Task: estimate the GGA-PBE result for monoclinic TaPb2BiO6 (space group C2/m).
Answer: calculated minimum direct band gap 2.151 eV

Q: What does HSE06 give for cubic In2HgS4 (space group Fd-3m)?
A: The calculated minimum direct band gap is 1.821 eV.
Experimentally, In2HgS4 (Fd-3m) has a smallest direct gap of 1.75 eV (optical reflection).

Q: What does HSE06@PBE give for cubic ordered Sn0.125Si0.375Ge0.5 (space group P-43m)?
A: The calculated minimum direct band gap is 0.743 eV.

Q: What does HSE06@PBE give for BiTaF8 (space group Cmmm)?
A: The calculated minimum direct band gap is 5.047 eV.